{"compound": "alpha-quartz silica", "space_group": "P3221, #154", "method": "r2SCAN", "shear modulus of elasticity [GPa]": 44, "E [GPa]": 96, "observed": "shear modulus = 45 GPa (quartz, isotropic polycrystalline average), Young's modulus = 76 GPa (quartz, single crystal, whisker, along whisker axis)"}
{"compound": "La3InTe6", "space_group": "P21212", "method": "r2SCAN+rVV10", "magnetization M [μB/atom]": 0.00}
{"compound": "scandium titanium nitride ScTi2N2", "space_group": "R-3m, #166", "system": "spin-orbit: if heavy", "method": "r2SCAN with the coupling to phonons", "r2SCAN electronic specific heat coefficient γ, including any spin-orbit correction [mJ/(mol K²)]": 8.35}
{"compound": "scandium silicide Sc2Si", "space_group": "Pnma, #62", "system": "(201) face", "method": "r2SCAN+rVV10", "surface formation energy [J/m²]": 1.68}
{"compound": "barium yttrium iron oxide Ba6Y2Fe4O15", "space_group": "P2/c, #13", "method": "r2SCAN+U", "magnetization M [μB/atom]": 0.00}
{"compound": "ordered ZnSe0.75S0.25", "space_group": "I-42m, #121", "system": "temperature: 900, bands: hse06, carriers: electrons, doping: 19", "method": "strained cells' levels (r2SCAN, without spin-orbit coupling)", "electron deformation potential [eV]": 6.6}
{"compound": "sodium protactinium oxide NaPaO3", "space_group": "Pm-3m, #221", "method": "HSE06", "calculated band gap Eg [eV]": 4.69}
{"compound": "dolomite-type SrSn(BO3)2", "space_group": "R-3", "method": "r2SCAN with independent particles and HSE06's gap", "Abbe number Vd": 62.0, "variation of the optical absorption onset with polarisation [eV]": 0.54, "IPA optical dielectric constant": 2.89, "photovoltaic efficiency limit for an absorber thickness of 500 nm [%]": 0.0, "absorption coefficient at 589 nm [per μm]": 0.00}
{"compound": "potassium terbium telluride KTbTe4", "space_group": "P4/nbm, #125", "method": "r2SCAN", "bulk elastic modulus [GPa]": 29}
{"compound": "calcium titanium oxide CaTi2O5", "space_group": "Pmmn, #59", "system": "temperature: 300", "method": "Boltzmann equation in the hybrid HSE06", "mean phonon thermal conductivity at 300 K from Boltzmann transport with the HSE06 hybrid functional [W/m·K]": 5.01, "κL along the lowest-κ direction at 300 K (HSE06, BTE) [W/m·K]": 3.46, "ratio of maximum to minimum directional lattice thermal conductivity at 300 K from the Boltzmann transport equation with HSE06": 2.09, "HSE06-BTE average phonon linewidth normalized by frequency at 300 K [%]": 2.13, "κC/(κP + κC) at 300 K (phonon BTE, HSE06) [%]": 8.69}
{"compound": "Zr5N6", "space_group": "C2/m", "method": "PBEsol", "electrical resistivity at 300 K [micro-ohm cm]": 32.9}
{"compound": "neodymium scandium telluride NdScTe3", "space_group": "Pnma, #62", "method": "Boltzmann equation in r2SCAN+rVV10", "remark": "without scattering by electrons", "κL,max/κL,min at 300 K (r2SCAN, BTE)": 1.39, "300 K lattice thermal conductivity (LTC) in the lowest-κ direction from r2SCAN Boltzmann transport calculations [W/m·K]": 0.82, "average lattice thermal conductivity at 300 K (r2SCAN+rVV10) [W/m·K]": 0.953}
{"compound": "ordered Cd0.2Zn0.8Se", "space_group": "I-4m2, #119", "system": "temperature: 300, mass of: Cd, mass: 300.0", "method": "Boltzmann equation in r2SCAN, with Cd's mass set to 300", "directionally averaged κL at 300 K from the r2SCAN phonon BTE with one element's mass altered [W/m·K]": 5.47, "largest principal value of the r2SCAN BTE lattice thermal conductivity tensor at 300 K with the mass of one element artificially altered [W/m·K]": 6.59, "lattice thermal conductivity along the least conductive direction at 300 K (BTE, r2SCAN, one element's atomic mass modified) [W/m·K]": 3.22, "lattice thermal conductivity anisotropy κ_max/κ_min at 300 K with one element's mass changed (BTE, r2SCAN)": 2.05, "isotopically pure average lattice thermal conductivity at 300 K (r2SCAN, BTE, one element's mass changed) [W/m·K]": 5.68, "average phonon linewidth-to-frequency ratio at 300 K from the r2SCAN Boltzmann transport equation with the mass of one element modified [%]": 1.36}
{"compound": "Ni3InGe2", "space_group": "P6/mmm", "system": "(11-21) surface, no spin", "method": "r2SCAN", "surface formation energy [J/m²]": 1.43}
{"compound": "scandium molybdenum oxide ScMoO4", "space_group": "P-1, #2", "system": "spin polarisation off", "method": "r2SCAN", "calculated minimum direct band gap [eV]": 1.02}
{"compound": "intermetallic HfNb2Mo", "space_group": "Fm-3m, #225", "system": "(211) face", "method": "r2SCAN", "surface formation energy [J/m²]": 2.35}
{"compound": "BiAlTeO6", "space_group": "P312, #149", "method": "derived from AMSET without the carriers' screening of phonons (r2SCAN's bands fitted to HSE06's, with spin-orbit coupling), and from the phonons' Boltzmann equation (r2SCAN)", "maximum n-type thermoelectric figure of merit at 900 K (κL scaled from 300 K)": 0.0941}
{"compound": "silver iridium fluoride Ag6IrF12", "space_group": "R-3, #148", "method": "Boltzmann equation in r2SCAN", "mean phonon Γ/ω (r2SCAN, 300 K) [%]": 13.7}
{"compound": "gadolinium molybdenum oxide Gd2MoO6", "space_group": "P212121, #19", "method": "HSE06", "calculated band gap Eg [eV]": 4.07, "observed": "Gd2MoO6 (C2/c): band gap = 3.28 eV (powder, absorption edge from reflection spectrum)"}
{"compound": "MgTa2O6", "space_group": "Pbcn", "method": "HSE06", "remark": "without LO-TO splitting", "ω_max(Γ) [1/cm]": 925}
{"compound": "GaSiAs", "space_group": "Imm2", "method": "TASK", "calculated min. direct gap minus Eg (TASK mGGA) [eV]": 0.22}
{"compound": "magnesium indium nitride MgIn2N2", "space_group": "R-3m, #166", "system": "(10-14) face", "method": "r2SCAN", "surface formation energy [J/m²]": 0.90}
{"compound": "Sc2SeS2", "space_group": "Immm, #71", "method": "r2SCAN", "density [g/cm3]": 3.39, "decomposition energy ΔEd (compound minus competing phases) [meV/atom]": 13, "cohesion energy [eV per atom]": 5.41}
{"compound": "manganese cobalt phosphide MnCoP", "space_group": "Pnma, #62", "method": "r2SCAN", "maximum on-site magnetic moment [μ_B]": 3.15, "spin polarization ratio at the Fermi energy (absolute value) [%]": 48, "energy gain of the FM state over the most stable alternative spin configuration [meV per magnetic atom]": 49}